At the r2SCAN+D3(BJ) level, COS (space group No. 160) shows an electron effective mass m* of 1.65 mₑ.

According to HSE06, SrHOCl (space group No. 186) has an electron effective mass m* of 0.41 mₑ.

According to r2SCAN, MgCd<sub>5</sub>S<sub>2</sub>Te<sub>4</sub> (space group No. 156) has an electron effective mass m* of 0.13 mₑ.

At the MGGAC level, SnF4 (space group C2/c) shows an electron effective mass m* of 0.53 mₑ.

At the HSE06 level, α-PbO (space group P4/nmm) (-1% uniaxial strain along [100]) shows an electron effective mass m* of 0.32 mₑ.

According to r2SCAN, Sr<sub>4</sub>PBiS (space group No. 107) (at 3 GPa) (remark: doubtful) has an electron effective mass m* of 0.32 mₑ.

According to PBEsol, KLa<sub>2</sub>NbO<sub>6</sub> (space group No. 146) (remark: doubtful) has an electron effective mass m* of 3.34 mₑ.

According to PBEsol, Cs3H2F (space group Cmmm) has an electron effective mass m* of 0.48 mₑ.

At the mBJ level, BaSc<sub>2</sub>HfO<sub>6</sub> (space group No. 123) shows an electron effective mass m* of 0.78 mₑ.

According to LAK, CaC<sub>4</sub>O<sub>4</sub> (space group No. 141) (+1.6% strain along the [100] axis, no transverse cell relaxation) has an electron effective mass m* of 2.07 mₑ.

At the SCAN level, CaGeSe<sub>2</sub>O<sub>8</sub> (space group No. 166) (at the lattice parameters of CaGeS<sub>2</sub>O<sub>8</sub>) shows an electron effective mass m* of 0.45 mₑ.

At the HSE06 level, Pb<sub>2</sub>Hg<sub>2</sub>SSe<sub>3</sub> (space group No. 156) shows an electron effective mass m* of 0.23 mₑ.

At the SG4 level, ZnTe (space group No. 181) (ε<sub>biax</sub> = -2% in the (10-10) plane) shows an electron effective mass m* of 0.06 mₑ. Measurements on unstrained ZnTe (F-43m) find an electron mass of 0.13 m_e.

According to GLLB-SC, MgSbSe<sub>3</sub> (space group No. 148) has an electron effective mass m* of 0.54 mₑ.

According to PBEsol+U+SOC, CuAl<sub>3</sub>P<sub>2</sub>Te<sub>2</sub> (space group No. 115) has an electron effective mass m* of 0.40 mₑ.

At the rVV10 level, C<sub>6</sub>H<sub>2</sub>Cl<sub>2</sub>O<sub>4</sub> (space group No. 14) (ε<sub>biax</sub> = -1% in the (001) plane) shows an electron effective mass m* of 2.91 mₑ.

At the SOGGA11 level, MgZrSe<sub>2</sub> (space group No. 194) (remark: doubtful: the gap is so narrow that the bands may be inverted) shows an electron effective mass m* of 0.51 mₑ.

According to PBEsol, Sr3PbS4 (space group P4/mmm) (on the lattice of Sr3CaS4) has an electron effective mass m* of 0.20 mₑ.

According to vdW-DF2, Mg<sub>2</sub>SnSiN<sub>4</sub> (space group No. 82) has an electron effective mass m* of 0.26 mₑ.

At the r2SCAN level, Sr<sub>2</sub>CaB<sub>2</sub>Se<sub>6</sub> (space group No. 12) (at the lattice parameters of Ba<sub>2</sub>CaB<sub>2</sub>Se<sub>6</sub>) shows an electron effective mass m* of 0.97 mₑ.

According to rev-vdW-DF2, SnPtS<sub>4</sub> (space group No. 156) (ε<sub>biax</sub> = -2% in the (0001) plane) has an electron effective mass m* of 0.53 mₑ.

According to WC, Mg<sub>2</sub>GaVO<sub>6</sub> (space group No. 146) (at the lattice parameters of Mg<sub>2</sub>InVO<sub>6</sub>) has an electron effective mass m* of 1.03 mₑ.

At the HSE06 level, MgO (space group No. 221) (at 4 GPa) shows an electron effective mass m* of 0.31 mₑ.

At the BEEF-vdW level, Ag<sub>2</sub>CO<sub>3</sub> (space group No. 11) (uniaxial [100] strain of -1.5%) shows an electron effective mass m* of 0.70 mₑ.

At the r2SCAN+rVV10 level, Mg4MnSe4Te (space group I-4) (remark: doubtful) shows an electron effective mass m* of 0.19 mₑ.

At the r2SCAN level, Rb<sub>2</sub>Cu<sub>2</sub>TiS<sub>4</sub> (space group No. 132) shows an electron effective mass m* of 0.93 mₑ.

According to r2SCAN+D3(BJ), HfMo<sub>2</sub>S<sub>8</sub> (space group No. 164) has an electron effective mass m* of 0.74 mₑ.

According to LDA, C<sub>8</sub>H<sub>2</sub>F<sub>4</sub>O<sub>4</sub> (space group No. 12) (at 4.5 GPa) (remark: doubtful) has an electron effective mass m* of 3.11 mₑ.

According to r2SCAN, In<sub>2</sub>Al<sub>4</sub>As<sub>3</sub>P<sub>3</sub> (space group No. 156) has an electron effective mass m* of 0.35 mₑ.

According to HSE06, Cs2CoSeSF (space group Cm) (+2% uniaxial strain along [11-20]) (remark: doubtful) has an electron effective mass m* of 0.76 mₑ.

At the GLLB-SC level, SrSnO<sub>3</sub> (space group No. 74) (+3.6% strain along the [010] axis, no transverse cell relaxation) shows an electron effective mass m* of 0.33 mₑ.

According to LDA, GeC (space group No. 156) (at 2 GPa) has an electron effective mass m* of 0.48 mₑ.